Computed values

Task: estimate the LDA result for monoclinic AlGa [Pm].
Answer: N(E) within ~0.4 eV of EF 0.373 states/eV per atom

Q: What does PBE give for a neutral Al-on-P antisite defect (AlP) (next to 1 Al and 3 In) in trigonal Al2InP3 [P3m1] (supercell of 24 atoms)?
A: The average outward displacement of the defect's nearest neighbors is 0.104 Å and the max. displacement of host atoms is 0.282 Å.

Task: estimate the PBE result for Ge on the Al site (GeAl) (next to 2 Ag, 6 Al and 4 Cu) in monoclinic Al2CuAg [P2/m] (6.25% Ge-doped, at a (001) biaxial strain of +2.4% (ordered structure's axes)).
Answer: N(E) within ~0.4 eV of EF 0.336 states/eV per atom

When InCuSe2 (I-42d) is measured, the ionisation energy is 5.65 eV (single crystal, (011) face, photoelectron spectroscopy).
Q: What does PBE give for a chalcopyrite InCuSe2(110) slab (6.1 Å thick film)?
A: The ionisation energy is 5.18 eV.

Q: What does PW91 give for an orthorhombic PtIrGeSi(100) slab [Pmn21] (5.4 Å thick film)?
A: The N(E) within ~0.2 eV of EF is 0.413 states/eV per atom.

Task: estimate the MACE-MPA-0 (machine-learned potential) result for tetragonal AuK2RbO [P4/mmm].
Answer: formation energy -0.78 eV per atom

Task: estimate the MACE-MPA-0 (machine-learned potential) result for monoclinic Al2B3N2P3 [Cm].
Answer: formation energy -0.37 eV per atom

Q: What does PBEsol give for In substituting for Si in chalcopyrite MgSiP2 [I-42d] (25% In) (remark: doubtful)?
A: The total magnetic moment per cell is 0.273 Bohr magnetons and the largest on-site spin moment is 0.026 Bohr magnetons.